{"formula": "Zn2HfSiO6", "sg": "R3", "xc": "PBE0@PBE", "calculated E_g^dir [eV]": 5.908}
{"formula": "NiGaAl2", "sg": "P42/mnm", "xc": "DFT (PBE)", "a-axis length [Å]": 6.223, "lattice parameter c [Å]": 6.512}
{"formula": "tetragonal ordered Zr₀.₂₅Ti₀.₇₅Se₂", "sg": "P4̄m2, no. 115", "case": "(100) biaxial strain, ε = -1%", "xc": "MS2", "calculated VBM–CBM gap [eV]": 0.00}
{"formula": "Er5NiPb3", "sg": "P63/mcm", "xc": "DFT (PBE)", "formation energy per atom [eV atom⁻¹]": -0.52}
{"formula": "anatase TiO2", "sg": "I41/amd", "case": "at 4 GPa", "xc": "DFT (PBE)", "V/N [Å3/atom]": 11.4, "experimental value": "TiO2 (I41/amd) at ambient pressure: volume 11.35 Å³/atom (298 K, diffraction)"}
{"formula": "monoclinic InPtRuSb", "sg": "Cm, no. 8", "case": "(001) biaxial strain, ε = +2.4%", "xc": "DFT (r2SCAN)", "electronic DOS in a window of about ±0.2 eV centered on the Fermi energy [states/eV per atom]": 0.441, "energy difference ΔE with respect to the unstrained lattice [meV/atom]": 16.49, "average of the two in-plane principal stresses (tension taken as positive) [GPa]": 5.423}
{"formula": "trigonal ordered SrZr₀.₅Hf₀.₅S₃", "sg": "P3̄m1, no. 164", "xc": "SevenNet-0 (machine-learned potential)", "remark": "without LO-TO splitting", "maximum zone-center phonon frequency (no LO-TO splitting) [cm⁻¹]": 373}
{"formula": "K2TiAs2", "sg": "Ibam", "xc": "DFT (r2SCAN)", "V/N [Å3/atom]": 31.4}